crystal & symmetry & system & method & volume [Å³ per atom] & lab value \\
\hline
CaZnO2 & I41/amd & - & DFT (PBEsol) & 11.7 & - \\
hexagonal hafnium tungsten niobium nitride (HfWNb2N4) & #187 & - & DFT (PBEsol) & 10.5 & - \\
hexagonal ordered Ge0.5Si0.5C & #187 & uniaxially strained by -1% along [1-100] & PET-OMat-S+D3(BJ) (machine-learned potential) & 14.1 & - \\
rock salt BrK & - & - & DFT (PBEsol) & 35.2 & volume 35.69 Å³/atom (diffraction) \\
trigonal CN2Nb2Ta & #156 & - & DFT (PBE) & 11.1 & - \\
spinel GeMg2O4 & - & (001) plane strained biaxially by +0.75% & rigid-ion Morse (force field) & 10.4 & unstrained GeMg2O4 (Fd-3m): volume 10.01 Å³/atom (diffraction) \\
cubic ordered Mg0.75Zn0.25S & #215 & - & optB88-vdW & 22.7 & - \\
α-Sn & #227 & - & DFT (PBE) & 36.5 & volume 34.19 Å³/atom (diffraction) \\
tetragonal ordered Mg0.5Zn0.5Se & #115 & - & DFT (PBEsol) & 24.2 & - \\
HP3-S2Si & - & (001) plane strained biaxially by -3% & DFT (PBE) & 22.5 & unstrained S2Si (I-42d): volume 21.34 Å³/atom (diffraction) \\
cubic intermetallic In3W & #225 & - & PET-MAD-S 1.6 (machine-learned potential) & 20.7 & - \\
trigonal vanadium carbide (V2C) & #164 & - & DFT (PBEsol) & 10.6 & V2C (Pbcn): volume 10.99 Å³/atom (diffraction) \\